Simulation summary

[r²SCAN] trigonal PdHf₆As₂ (P31m), Zr_{Hf} (4-fold site), substitution level 1/18: lattice constant a = 7.499 Å, lattice constant c = 3.588 Å, mean distance from the doped site to its 4 nearest neighbours = 2.744 Å, change in volume per atom = 0.244 %
[HSE] chalcopyrite zinc tin diarsenide, Cu_{Zn}, substitution level 1/8 (remark: doubtful: it includes the strain energy of another functional's geometry): substitution energy = 1.22 eV
[GGA-PBEsol] triclinic SrGe₂O₅ (P-1), Al_{Ge} (site 1 of 3), substitution level 1/8: substitution energy = -1.56 eV
[SOGGA11] trigonal WNb₃Si₂C₆ (P3m1), neutral V_{C} (site 1 of 6), 36-atom simulation cell, with respect to the elemental phases (remark: doubtful: it includes the strain energy of another functional's geometry): defect formation energy = 1.88 eV
[r²SCAN+SOC] tetragonal AuNb₈ (I4/mmm), (1 1 0) surface plane, d_slab = 20.5 Å: density of states within about 0.2 eV of the Fermi level = 0.987 states/eV per atom
[rMS-RPBEl] triclinic NiNaAsO₄ (P-1): largest spin moment on one atom = 1.667 μB
[r²SCAN] tetragonal CaSrTe₄ (P4/nbm), (1 0 0) surface plane, d_slab = 13.7 Å: surface energy = 0.42 J/m2
[GGA-PBEsol] cubic Rh₆Fe₂B (Fm-3m): density of states within about 0.4 eV of the Fermi level = 0.915 states/eV per atom, spin polarisation near the Fermi level = -6.38 %, largest spin moment on one atom = 3.283 μB
[HSE] RbNaCuP (P21/m): mean electron mass = 0.29 m_e
[r²SCAN] trigonal NiCo₅Fe₆ (P-3m1), (10-10) surface plane, d_slab = 6.9 Å: density of states within about 0.2 eV of the Fermi level = 0.505 states/eV per atom, spin polarisation near the Fermi level = -47.38 %
[PET-OMat-S+D3(BJ) (machine-learned potential)] monoclinic K₂TeBr₄I₂ (C2/m), neutral I_{Te}, 36-atom simulation cell, with respect to the elemental phases: defect formation energy = 2.09 eV
[vdW-DF2] Ru2NiGeSi2 (P4/mmm), (110) surface, 4.2 Å film (remark: doubtful: it includes the strain energy of another functional's geometry): surface energy = 0.59 J/m2
[PET-OMat-S (machine-learned potential)] monoclinic SnSi₄C₂Ge₃ (Cm), neutral Ge_{C}, 30-atom simulation cell, with respect to the elemental phases: defect formation energy = -0.52 eV
[v2-sregTM] tetragonal Al₃TiSc₄ (P4/mmm), Hf_{Sc}, substitution level 1/16: density of states within about 0.4 eV of the Fermi level = 0.672 states/eV per atom, spin polarisation near the Fermi level = 3.95 %, net spin moment of the cell = 12.58 μB, largest spin moment on one atom = 1.486 μB
[LDA] monoclinic Pb₂SeTe (P2/m), S_{Se} (site 2 of 2), substitution level 1/6 (remark: doubtful: the cells may differ in a second way, such as a distortion that only some of them made, so their differences needn't come from the stated change): computed widest gap near the Fermi level = 0.585 eV; vs expt.: undoped PbSe0.5Te0.5 (alloy, Fm-3m): band gap 0.3 eV (300 K, optical gap)
[AM05] rhombohedral ZrHfGe₂ (R-3m), neutral V_{Hf}, 52-atom simulation cell, with respect to the elemental phases (remark: doubtful: it includes the strain energy of another functional's geometry): defect formation energy = 4.03 eV
[HSE] trigonal Ti₃Hf₃C₂N₄ (P3m1), Nb_{Hf} (site 2 of 3), substitution level 1/12: substitution energy = 1.14 eV
[SevenNet-l3i5 (machine-learned potential)] hexagonal Zn₃Pd₅Sr₄ (P-6m2), In_{Zn} (site 2 of 2), substitution level 1/9: substitution energy = -0.19 eV
[AM05] tetragonal Mg₂Sr₃ (P4/mmm): elastic constant C33 = 32.44 GPa, elastic constant C44 = 18.75 GPa, Poisson's ratio (Hill average) = 0.255, longitudinal speed of sound in a polycrystal = 3.815 km/s, transverse speed of sound in a polycrystal = 2.188 km/s, elastic Debye temperature = 214.9 K
[HSE12s] PoSe3 (Im-3m), (001) surface, 8.8 Å film: work function = 4.53 eV
[r²SCAN] GeO, F substituting for O in a sheet, 1 in 16: lattice constant a = 2.935 Å, lattice constant b = 4.379 Å, height between the outermost atoms = 3.129 Å, change in area per atom = 0.238 %
[GGA-PBEsol] hexagonal Sn₃BaO₄ (P-62c): computed widest gap near the Fermi level = 1.742 eV, computed gap between filled and empty levels = 1.742 eV
[HSE] tetragonal Cr₂ReO₆ (P4₂/mnm), (1 0 0) surface plane, d_slab = 6.7 Å: largest spin moment on one atom = 2.582 μB
[PET-OMat-S (machine-learned potential)] La2Pt4Al3Si (P-4m2), Ni substituting for Pt (site 1 of 3), 1 in 16: substitution energy = 1.30 eV